Calculated properties

Ti$_{2}$Ag [I4/mmm] was studied in DFT (r2SCAN), where its volume equals 17.1 Å³/atom.
Tb$_{4}$GaSbS$_{9}$ [Aea2] was studied in BEEF-vdW, where its volume equals 22.7 Å³/atom. In experiments on it, the volume is 21.94 Å³/atom (293 K, diffraction).
Gd$_{3}$Ga$_{5}$O$_{12}$ garnet was studied in vdW-DF-cx, where its volume equals 11.9 Å³/atom. Experiment gives Gd3Ga5O12 (Ia-3d) a volume of 11.87 Å³/atom (diffraction).
Within B3LYP, Sc$_{5}$Pb$_{3}$ [P6$_{3}$/mcm] is found to have a volume of 24.9 Å³/atom. Experimentally, it has a volume of 23.90 Å³/atom (diffraction).